Computed values

[MACE-MPA-0 (machine-learned potential)] RbCrS2O8 in P-3: volume = 14.8 Å³/atom
[PET-OMAD-S+D3(BJ) (machine-learned potential)] ZrTiO4 in I41md, at 12 GPa: volume = 10.8 Å³/atom
[rVV10] C6Cl4S6Fe2 in C2/m, at 2 GPa: volume = 22.2 Å³/atom
[r2SCAN] ScNiO3 in Pnma, spins ferromagnetic: volume = 9.6 Å³/atom
[PET-OMat-S (machine-learned potential)] Ti5Cu3Ru2 in P3m1: volume = 15.2 Å³/atom
[PET-OMat-S (machine-learned potential)] Fe3Cu4 in R3, +3% biaxial strain in the (10-10) plane: volume = 12.2 Å³/atom
[r2SCAN+rVV10] 1T-SnSe2 in P-3m1: volume = 26.4 Å³/atom; vs experiment: volume = 25.74 Å³/atom (diffraction)
[MEAM (force field)] Fe3Pd5 in P4/mmm, -0.8% uniaxial strain along [100]: volume = 13.9 Å³/atom
[r2SCAN] CsTiSe2 in C2/c: volume = 35.9 Å³/atom
[PBEsol] Ta2Si in I4/mcm, -1.6% uniaxial strain along [100]: volume = 15.7 Å³/atom
[HSE06+D3] AlSF in Amm2: volume = 20.0 Å³/atom
[PET-OMat-S (machine-learned potential)] CaInSn in P6_3/mmc, at 2 GPa: volume = 26.5 Å³/atom
[r2SCAN+D3(BJ)] C34H54Te2 in P-1 (remark: doubtful: the cell isn't fully relaxed): volume = 8.5 Å³/atom
[PBEsol] Ta5Al in C2/m: volume = 17.4 Å³/atom
[EAM (force field)] NiCu4 in P4_2/m: volume = 11.7 Å³/atom
[MACE-MPA-0 (machine-learned potential)] Ba3ZnTaNbO9 in P3m1: volume = 14.3 Å³/atom
[r2SCAN] CoCuInSb in P2/m, +1.6% uniaxial strain along [010]: volume = 17.7 Å³/atom
[r2SCAN] CdHg2Zn2Se5 in R3m: volume = 26.6 Å³/atom
[PET-MAD-S 1.6+D3(BJ) (machine-learned potential)] KIBr2 in P6_3/mmc (remark: doubtful: it relaxed to a cell whose proportions differ from the given one's by over 8%): volume = 46.0 Å³/atom
[r2SCAN] PbTi2RuO6 in Fm-3m, at 8 GPa: volume = 11.4 Å³/atom
[r2SCAN] LaCr2SiGeC in P4mm: volume = 15.4 Å³/atom
[rVV10] tetragonal PbO, +1% uniaxial strain along [100]: volume = 20.8 Å³/atom; vs experiment: unstrained PbO (P4/nmm): volume = 19.83 Å³/atom (295 K, diffraction)
[PET-OMat-S (machine-learned potential)] Sr2PtAl in R3m, -1.2% biaxial strain in the (0001) plane: volume = 34.7 Å³/atom
[r2SCAN] Hg5MgS3Se3 in P3m1: volume = 27.3 Å³/atom